TiScO3 (space group R-3c) (using the ScYO3 cell parameters) was studied in r²SCAN, where its calculated E_g equals 0.00 eV.
YLaN2 (space group R-3m) was studied in PET-OMAD-S (machine-learned potential), where its energy relative to the ordered C2/m structure equals -15.12 meV atom⁻¹.
Within PBE, SnRuSr2O6 (space group I4/m) (remark: not the ground state) is found to have a V/N of 13.2 Å3/atom.
Within PET-OMAD-S (machine-learned potential), fcc Cu is found to have a Voigt–Reuss–Hill shear modulus of 51.65 GPa, a VRH Young's modulus of 139.2 GPa, an elastic stiffness c11 of 185.3 GPa, an elastic stiffness c12 of 135.5 GPa, an elastic stiffness c44 of 83.77 GPa and a ν_VRH of 0.347. In experiments on Cu (Fm-3m), the shear modulus is 44.1 GPa (291 K), the Young's modulus is 125 GPa (annealed), the C11 is 176.2 GPa (fcc), the C12 is 121 GPa (fcc, single crystal), the C44 is 75.7 GPa (single crystal, 298 K) and the Poisson's ratio is 0.343 (rolled).
Within PBEsol, Sc2GaAlO6 (space group R3) (+1.5% shear strain between [0001] and [1-100]) is found to have a ΔE vs. the undeformed cell of 0.697 meV atom⁻¹ and a τ_shear of 1.436 GPa.
ZnSnO2 (space group P4mm) was studied in PBE+D3(BJ), where its calculated E_g equals 1.46 eV.
Within GFN1-xTB (tight binding), CSi3 (space group P3m1) ((0001) in-plane biaxial strain of -0.5%) is found to have a density of states within about 0.2 eV of the Fermi energy of 0.138 states/eV per atom, a ΔE vs. the undeformed cell of 0.656 meV atom⁻¹ and a mean biaxial stress (tension positive) of -1.121 GPa.
Within PBE, α-quartz SiO2 (space group P3121) is found to have a static ε_r of 4.6. Experimentally, SiO2 (P3121) has a static permittivity of 4.2 (quartz).
Ru5Nb2Ta3 (space group P4/mmm) ((110) in-plane biaxial strain of -2%) was studied in PBEsol, where its V/N equals 15.3 Å3/atom.
Within r²SCAN, B2 MnNi is found to have a total magnetic moment per atom of 2.39 μ_B/atom.
Within rSCAN, ReMoSe4 (space group P-6m2) is found to have a density of states within about 0.2 eV of the Fermi energy of 0.370 states/eV per atom, a spin polarization near E_F of 80.68 % and a maximum spin magnetic moment on a single atom of 0.906 Bohr magnetons.
Within SCAN, Pd2Pt2GeSi3 (space group Pm) is found to have a density of states within about 0.2 eV of the Fermi energy of 0.235 states/eV per atom.
A freestanding sheet of VSe2 was studied in HSE06 (remark: doubtful: this k-mesh is coarse for a metal), where its electron work function equals 4.87 eV.
WC-type TaN was studied in optB88-vdW, where its lowest zone-center optical phonon frequency (negative if imaginary) equals 510.8 1/cm.
Within LDA, β-quartz GeO2 (external pressure of 6 GPa) is found to have a calculated lowest direct bandgap of 3.828 eV. In the lab, GeO2 (rutile, P42/mnm) at ambient pressure shows a band gap of 4.68 eV.
SnCoAg2 (space group Pm) ((010)-layered antiferromagnetic order) was studied in WC (remark: doubtful: it includes the strain energy of another functional's geometry), where its relative energy (reference: run with ferromagnetic initial moments) equals -11.34 meV per Co atom.
Within PET-MAD-S 1.6 (machine-learned potential), Sn4Se5S3 (space group Cm) ((010) in-plane biaxial strain of +2%) is found to have a ΔE vs. the undeformed cell of 5.121 meV atom⁻¹ and a mean biaxial stress (tension positive) of 1.578 GPa.
Co6YCeB4 (space group P6/mmm) was studied in PBEsol, where its compression modulus equals 228 GPa.
Hg4SSeTe2 (space group P-42m) was studied in Stillinger-Weber (force field), where its lowest zone-center optical phonon frequency (negative if imaginary) equals 53.61 1/cm.
HfSi4C5 (space group I-4m2) was studied in GFN1-xTB (tight binding) (remark: without LO-TO splitting), where its highest phonon wavenumber at q = 0 (without LO–TO splitting) equals 736 1/cm.
In3Au5Se4 (space group C2/m) was studied in MACE-MPA-0 (machine-learned potential), where its E_form equals -0.06 eV/atom.
Within revTPSS, NiPtFeMn (space group P4mm) is found to have a density of states within about 0.2 eV of the Fermi energy of 0.650 states/eV per atom, an average band velocity magnitude at E_F of 4.056 10⁵ m/s, a spin polarization near E_F of -43.37 % and a maximum spin magnetic moment on a single atom of 3.549 Bohr magnetons.
Within PBEsol, Mg3Cd5O8 (space group Pm) is found to have an E_form of -1.74 eV/atom.
Al8IrCoRh2Ru4 (space group Cmmm) was studied in WC (remark: doubtful: it includes the strain energy of another functional's geometry), where its E_form equals -0.80 eV/atom.
Within HSE06@PBE, wurtzite-derived ZnSiN2 (-1.5% [010] uniaxial strain) is found to have a calculated E_g of 4.75 eV.
Within PBEsol, Al2MnTe4 (space group I-42m) ([001], [100] shear strain component = +5.4%) is found to have a total magnetic moment per atom of 0.00 μ_B/atom.
Within AM05, Mn2P (space group P-62m) is found to have a total magnetic moment per atom of 1.15 μ_B/atom.
CuAlCl2Br2 (space group Cm) (+1% uniaxial strain along [010]) was studied in LDA, where its calculated lowest direct bandgap equals 1.388 eV. Experimentally, unstrained CuAlCl2Br2 (alloy, P-42c) has an optical gap of 4.39 eV (diffuse reflectance onset).
Within PBEsol, Zn2SeTe (space group R3m) ((0001) in-plane biaxial strain of +0.5%) (remark: without LO-TO splitting) is found to have a highest phonon wavenumber at q = 0 (without LO–TO splitting) of 212 1/cm.
Within PBE+D3(BJ), Zn2CdS3 (space group I-4m2) ((001) in-plane biaxial strain of -2%) is found to have a ΔE vs. the undeformed cell of 3.455 meV atom⁻¹ and a mean biaxial stress (tension positive) of -1.490 GPa.
Within PBEsol, MgNaBO3 (space group C2/c) (remark: without LO-TO splitting) is found to have a highest phonon wavenumber at q = 0 (without LO–TO splitting) of 1247 1/cm.
moissanite-6H (SiC) ((0001) in-plane biaxial strain of -1.6%) was studied in PET-OMAD-S (machine-learned potential), where its V/N equals 10.1 Å3/atom. In experiments on unstrained SiC (6-layer polytype, P63mc), the volume is 10.36 Å³/atom (diffraction).